Calculated properties

Experiment gives ZnS (F-43m) a formation enthalpy of -206.1 kJ/mol. wurtzite ZnS (space group P63mc) (started as wurtzite) was studied in r²SCAN, where its formation energy from the elements equals -1.0 eV/atom.

Sc₂InSe (space group #194) was studied in GGA-PBEsol (remark: without LO-TO splitting), where its maximum zone-center phonon frequency (no LO-TO splitting) equals 276 cm^-1.

Within BLYP, Pd₂Pt₃Ni₂ (space group #107) (remark: doubtful: it includes the strain energy of another functional's geometry) is found to have a formation energy from the elements of 0.1 eV/atom.

Within rev-vdW-DF2, InGa₃S₄ (space group #160) (P = 8 GPa) is found to have a calculated energy gap of 1.0 eV.

Au4In3Sn3 (space group P2/c) was studied in PET-OMat-S (machine-learned potential), where its formation energy from the elements equals -0.2 eV/atom.

W₇Ni (space group #229) was studied in WC, where its D(E) averaged from about 0.2 eV below to about 0.2 eV above E_F equals 0.671 states/eV per atom.

Hg₅S₃Se₂ (space group #8) (+2.4% [010] uniaxial strain, lateral dimensions fixed) was studied in vdW-DF-C09, where its total energy per atom referenced to zero strain equals 3.770 meV per atom and its applied uniaxial stress (σ > 0 for tension) equals 1.793 GPa.

In2Al4As5Sb (space group P3m1) (at 8 GPa) was studied in GGA-PBEsol, where its cell volume per atom equals 23 A^3/atom.

Fe₄Co₈In₃Ga (space group #221) was studied in GGA-PBEsol, where its cell volume per atom equals 12 A^3/atom.

Within GGA-PBEsol, TiAu₂Al (space group #123) is found to have a formation energy from the elements of -0.4 eV/atom.

CrWN₂ (space group #25) ((001) biaxial strain, ε = -0.8%) was studied in MACE-MPA-0 (machine-learned potential), where its cell volume per atom equals 9 A^3/atom.

Within AM05, Na2ZnSnSe4 (space group I-42m) (remark: doubtful) is found to have a conduction-band effective mass of 0.20 m_0.